DFT results

Q: What does DFT (PBE) give for rhombohedral NaLiBi2O6 in R32 (remark: doubtful: it includes the strain energy of another functional's geometry)?
A: The energy of formation is -1.11 eV/atom.

Q: What does GW (G0W0 from PBE) give for monoclinic CsGeBrI2 in Cm?
A: The calculated smallest direct gap is 1.318 eV.

Experiment gives unstrained AlN (P63mc) a volume of 10.43 Å³/atom (diffraction).
Q: What does DFT (PBE) give for B1 aluminum nitride (biaxially strained by +1% in the (111) plane)?
A: The volume is 8.6 Å³/atom.

Q: What does RPBE give for AlGaSb2 in P3m1?
A: The volume is 31.0 Å³/atom.

Q: What does DFT (PBEsol) give for monoclinic Pb3Sn2TiO9 in Pm (biaxially strained by +0.8% in the (001) plane)?
A: The energy relative to the unstrained cell is 0.899 meV/atom and the mean in-plane stress, positive in tension is 1.604 GPa.

Q: What does LDA (VWN) give for tetragonal CdHgCl4 in P-4m2?
A: The calculated smallest direct gap is 1.640 eV.

Task: estimate the DFT-LDA result for hexagonal Mn2STe in P-6m2.
Answer: net moment 0.00 μB/atom

Q: What does PBE+D3 give for orthorhombic BiGa2N3 in Imm2 (remark: without LO-TO splitting)?
A: The top optical phonon is 650 cm-1.

Q: What does HSE06@PBE give for trigonal In3GaSe4 in P3m1 (uniaxial strain ∥ [11-20]: +2%)?
A: The calculated band gap is 0.83 eV.

Q: What does SCAN give for SrZrO3 in P4mm (at 5 GPa) (remark: doubtful: it includes the strain energy of another functional's geometry)?
A: The enthalpy relative to the Pm-3m structure is 3.45 meV/atom.

Q: What does DFT-LDA give for trigonal Mg3ZnSe4 in P3m1?
A: The elastic constant C13 is 37.95 GPa, the elastic constant C33 is 93.01 GPa, the elastic constant C44 is 14.31 GPa, the Poisson's ratio (Hill average) is 0.355, the longitudinal speed of sound in a polycrystal is 4.517 km/s and the transverse speed of sound in a polycrystal is 2.141 km/s.

Q: What does PW91 give for half-Heusler MgAuSn in F-43m (uniaxial strain ∥ [110]: +2.4%)?
A: The density of states within about 0.2 eV of the Fermi level is 0.346 states/eV per atom and the mean Fermi velocity is 9.707 10⁵ m/s.

Q: What does DFT-LDA give for orthorhombic Cd2ZnS2Se in Imm2 (biaxially strained by -0.8% in the (010) plane)?
A: The energy relative to the unstrained cell is 0.979 meV/atom and the mean in-plane stress, positive in tension is -0.840 GPa.

Task: estimate the PBE+D3 result for hexagonal Ge3Si3N8 in P-6 (biaxially strained by -3% in the (0001) plane).
Answer: mean electron mass 0.45 m_e

Task: estimate the DFT (r2SCAN) result for CaF2-type nickel disilicide (remark: without LO-TO splitting).
Answer: top optical phonon 334 cm-1

Task: estimate the PBE+U result for monoclinic YCoNb2O8 in P2/c.
Answer: largest spin moment on one atom 3.090 μB